Formula & Space group & System & measured & Method & Remark & Highest phonon wavenumber at q = 0 (without LO–TO splitting) [cm⁻¹] \\
\hline
KLiInAs & R3m, No. 160 & - & - & MACE-MPA-0 (machine-learned potential) & without LO-TO splitting & 376 \\
TiIrCoPt & F-43m & - & - & optPBE-vdW & without LO-TO splitting & 169 \\
WRuCu & I4mm, No. 107 & - & - & MACE-MPA-0 (machine-learned potential) & without LO-TO splitting & 204 \\
rock-salt NaCl & Fm-3m & +0.75% biaxial strain in the (110) plane & NaCl (Fm-3m): highest zone-centre phonon = 164 cm⁻¹ (film, far-infrared transmission) & DFT-PBEsol & without LO-TO splitting & 167 \\
CaAgZnSi2 & I-4m2, No. 119 & - & - & MACE-MPA-0 (machine-learned potential) & without LO-TO splitting & 430 \\
HfTiAg & P4/nmm, No. 129 & - & - & MACE-MPA-0 (machine-learned potential) & without LO-TO splitting & 232 \\
Rh2Pt2Cu3 & C2/m, No. 12 & - & - & PET-OMat-S (machine-learned potential) & without LO-TO splitting & 228 \\
BeCu2I4 & I-42m, No. 121 & - & - & MACE-MPA-0+D3(BJ) (machine-learned potential) & without LO-TO splitting & 424 \\
Ba2Sc3GaO8 & P3 & - & - & MACE-MPA-0+D3(BJ) (machine-learned potential) & without LO-TO splitting & 863 \\
Ag2BiPO6 & C2/m, No. 12 & - & - & PET-MAD-S 1.6 (machine-learned potential) & without LO-TO splitting & 1062 \\
Na3Eu3Sb2Bi & P-62m, No. 189 & - & - & PET-OMat-S (machine-learned potential) & without LO-TO splitting & 198 \\
C6Al2Cl10N2S4 & P-1, No. 2 & P = 0.5 GPa & - & rVV10 & without LO-TO splitting & 1493 \\
CO2 & Pbcn, No. 60 & (100) biaxial strain, ε = -2.25% & CO2 (alpha-CO2 (cubic), Pa-3): highest zone-centre phonon = 2344 cm⁻¹ (film, 65 K, infrared transmission spectroscopy) & rVV10 & without LO-TO splitting & 2314 \\
Sr4Ga3Si & Pmm2, No. 25 & - & - & PET-MAD-S 1.6 (machine-learned potential) & without LO-TO splitting & 250 \\
IrCo6Ni5 & Cmmm, No. 65 & - & - & PET-OMat-S (machine-learned potential) & without LO-TO splitting & 264 \\
wurtzite InSb & P63mc & - & InSb (F-43m): highest zone-centre phonon = 184.8 cm⁻¹ & PET-OMat-S+D3(BJ) (machine-learned potential) & without LO-TO splitting & 171 \\
HfVPtS6 & Cm, No. 8 & - & - & rVV10 & without LO-TO splitting & 343 \\
Rh2Ni3 & I4/mmm, No. 139 & - & - & DFT-PBEsol & without LO-TO splitting & 272 \\
In2Al2AsSb3 & Fmm2, No. 42 & - & - & PET-OMat-S (machine-learned potential) & without LO-TO splitting & 308 \\
CsSbH & C2/m, No. 12 & - & - & PET-MAD-S 1.6 (machine-learned potential) & without LO-TO splitting & 1790 \\
KTlO & C2/m, No. 12 & uniaxially strained by -3.6% along [010], zero transverse strain & - & DFT-PBEsol & without LO-TO splitting & 368 \\
Li8Si & I4/mmm, No. 139 & - & - & PET-OMAD-S (machine-learned potential) & without LO-TO splitting & 394 \\
Mn2Au5Si & Pbam, No. 55 & - & - & PET-OMat-S (machine-learned potential) & without LO-TO splitting & 244 \\
Hf2MoCd & P4/mmm, No. 123 & - & - & MACE-MPA-0 (machine-learned potential) & without LO-TO splitting & 171 \\
Ca2AuO2Cl & R-3m, No. 166 & - & - & DFT-PBEsol & without LO-TO splitting & 605 \\
LuGaSn2 & P4/nmm, No. 129 & - & - & DFT-PBEsol & without LO-TO splitting & 161 \\
La2Ni4P3 & I-4m2, No. 119 & - & - & MACE-MPA-0 (machine-learned potential) & without LO-TO splitting & 348 \\
MgS & P3m1 & - & MgS (Fm-3m): highest zone-centre phonon = 240 cm⁻¹ (infrared spectroscopy) & DFT-r2SCAN & without LO-TO splitting & 429 \\
LiSr2AuO4 & P4/mmm, No. 123 & - & - & vdW-DF2 & without LO-TO splitting & 550 \\
Ti7Ge4 & R-3m, No. 166 & - & - & MACE-MPA-0 (machine-learned potential) & without LO-TO splitting & 287 \\
Ru2PO5 & I41/amd, No. 141 & - & - & CHGNet 0.3.0 (machine-learned potential) & without LO-TO splitting & 895 \\
Cs2NaYbF6 & Fm-3m, No. 225 & - & - & SevenNet-0 (machine-learned potential) & without LO-TO splitting & 359 \\